TiGeAs₂O [#4] by PBE -> cell volume per atom 22.1 Å^3/atom
MoVS₂Te₂ [#156], neutral antisite molybdenum on the vanadium sublattice (Mo_V), 24 atoms per supercell by PBE+D3(BJ) -> mean radial displacement of the defect's first coordination shell (positive outward) 0.047 Å, largest displacement of a host atom 0.048 Å
SnSiGeO₆ [#1] by rigid-ion Morse (force field) -> GH 13.09 GPa, Young's modulus E in the Hill approximation 29.48 GPa, maximum phonon frequency at Γ (simulation cell) 1003 cm-1, isotropic Poisson ratio (VRH) 0.126, longitudinal sound velocity vl (polycrystalline) 2.919 km s⁻¹, polycrystalline transverse sound velocity 1.910 km s⁻¹
TiReSi [P-62m], (10-10) surface, 7.9 Å film by r2SCAN -> vacuum work function 4.57 eV
WNbS2Se2 [P3m1], P substituting for S (next to 3 W), 1 in 8 by LDA (remark: doubtful: it includes the strain energy of another functional's geometry) -> ΔE_sub 1.80 eV
LaYO₃ (lanthanum yttrium oxide) [#12], (001) facet, slab thickness = 5.7 Å by r2SCAN -> electron affinity (EA) 1.30 eV
Cr2F5 [C2/c] by HSEsol -> calculated maximum gap around the Fermi energy 2.484 eV, calculated energy gap between occupied and unoccupied states 2.484 eV, maximum site-projected spin moment 3.068 Bohr magnetons; vs measured: ordered moment 2.66 μB (for Cr, 2 K, neutron powder diffraction)
tetragonal tin monoxide, 2D form, 1-layer slab by SevenNet-0 (machine-learned potential) (remark: doubtful: it includes the strain energy of another functional's geometry) -> formation energy per atom -1.31 eV per atom